Ce3 Ga1 N1 (Pm-3m); HSE06 (remark: doubtful); V/N 24.8 Å³/atom
ordered Hg0.5Mg0.5S0.75Se0.25 (Pmm2); r²SCAN; V/N 25.1 Å³/atom
Ba1 Ga2 Se2 Te2 (Cccm); PBEsol; V/N 31.4 Å³/atom
Al2 W5 (R-3m); LDA; V/N 15.1 Å³/atom
S8 Sc3 Y1 (P1); PBEsol; V/N 19.8 Å³/atom
Mo2 Rh1 (Cmme); PBEsol; V/N 14.8 Å³/atom
Al1 B2 N3 (I-4m2); PET-OMat-S (machine-learned potential); V/N 7.4 Å³/atom
Rh1 W4 (R-3m); r²SCAN+SOC; V/N 15.6 Å³/atom
Ge1 Mg1 O4 Sn2 (I4mm); rVV10; V/N 17.1 Å³/atom
wurtzite gallium arsenide (P63mc), under biaxial strain of -1.5% in the (11-20) plane; bond-order (force field); V/N 22.3 Å³/atom [lab value: unstrained GaAs (F-43m): volume 22.59 Å³/atom (diffraction)]
ordered In0.6Al0.4P0.4As0.6 (Imm2); HSE06; V/N 25.0 Å³/atom
B3N2As (I-4m2), +0.75% uniaxial strain along [110]; SCAN; V/N 8.2 Å³/atom
GaSe (gallium selenide) (C2/m); PET-OMat-S+D3(BJ) (machine-learned potential); V/N 24.6 Å³/atom [lab value: GaSe (P63/mmc): volume 24.24 Å³/atom (diffraction)]
Cd1 Pb2 Sn1 Te4 (P4mm), under biaxial strain of -1.6% in the (110) plane; PET-OMAD-S (machine-learned potential); V/N 30.3 Å³/atom
Ag1 B1 C4 N2 P2 (Cmm2); r²SCAN+D3(BJ); V/N 22.1 Å³/atom
antiperovskite Ca3NBi (Pm-3m); r²SCAN+rVV10; V/N 23.2 Å³/atom [lab value: volume 23.36 Å³/atom (diffraction)]
As1 Nb1 Zr1 (I4/mmm), under biaxial strain of -1.6% in the (001) plane; r²SCAN; V/N 18.1 Å³/atom
Ti6C (Cmmm); HSE12; V/N 15.4 Å³/atom
half-Heusler HfPdSn (F-43m), at 1.5 GPa; BEEF-vdW; V/N 21.4 Å³/atom [lab value: HfPdSn (F-43m) at ambient pressure: volume 20.83 Å³/atom (diffraction)]
LaCuAl2Ga (I4mm), -3% biaxial strain in the (001) plane; HSE06; V/N 18.9 Å³/atom
Al1 As5 Ga2 Tl2 (I-4m2); LDA; V/N 25.0 Å³/atom
ordered PtSi0.25Ge0.75 (Pmm2); SOGGA; V/N 19.4 Å³/atom
Ca2 La1 O6 Ta1 (C2/m); SevenNet-0 (machine-learned potential); V/N 14.6 Å³/atom
KBr3 (potassium tribromide) (R-3m); rSCAN; V/N 46.8 Å³/atom